Calculated properties

Calculations on the S_N defect (4-fold site) in BaSiN2 in P2_1/c, monoclinic (1 in 16) with RPBE (remark: doubtful: it includes the strain energy of another functional's geometry) yield a substitution energy of 2.37 eV.

Calculations on the (110) WSiO4 surface in I4_1md, tetragonal (6.5 Å film) with r²SCAN yield a calculated band gap Eg of 0.55 eV.

With PBEsol, we obtain for a (0001) slab of strontium chromium nitride (Sr3CrN3) in P6_3/m, hexagonal (13.1 Å film) (remark: doubtful: it includes the strain energy of another functional's geometry) a surface energy γ of 0.72 J/m².

With SCAN, we obtain for SnGe2Si5 in Cm an orientationally averaged effective hole mass (harmonic average) of 0.166 m_e.

With PBE, we obtain for the (110) zinc-blende SiGe surface (11.9 Å film, hydrogen-capped) an electron affinity (EA) of 3.49 eV.

Calculations on the P_S defect (site 1 of 4) in tantalum molybdenum sulfide (TaMo3S8) in Pmm2, orthorhombic (1 in 16) with PBE+D3(BJ) yield an a-axis length of 3.190 Å, a b of 11.90 Å, a c-axis lattice parameter of 5.526 Å, a ⟨d⟩ from the doped site to its 3 NNs of 2.452 Å and a relative change in mean atomic volume of -0.412 %.

Calculations on a (11-20)-oriented film of palladium monotelluride (about 10 Å thick) with PBE yield an electron work function of 4.69 eV.

Calculations on the Se_S[0] defect in a sheet of GeSSe (48-atom cell) with HSE06@PBE (remark: doubtful) yield an ionization potential (IP) of 6.44 eV.

With revPBE, we obtain for a (111)-oriented film of copper (about 10 Å thick, with Ni for the outermost Cu) a net magnetic moment μ of 0.18 Bohr magnetons per atom.

With PBEsol, we obtain for the V_Al[0] defect (site 3 of 3) in TiWAl6 intermetallic in Cmmm, orthorhombic (32-atom cell) a DOS near EF (about ±0.4 eV) of 0.362 states/eV per atom.

As measured, Ni0.5Pt0.5 (alloy, Fm-3m) has an ordered moment of 0.28 μB (for Ni, magnetic diffuse neutron scattering). Calculations on L10 PtNi with PBEsol yield a DOS near EF (about ±0.4 eV) of 1.419 states/eV per atom, a degree of spin polarisation around EF of -40.52 % and a largest local spin magnetic moment μ_spin of 0.751 μB.

With PBE, we obtain for the (001) PdTeSe surface in C2/m, monoclinic (11.5 Å film) a mean distance to the closest neighbouring atom of 2.580 Å, a geometric slab thickness excluding atomic radii of 8.683 Å and a shortest interatomic contact of 2.514 Å.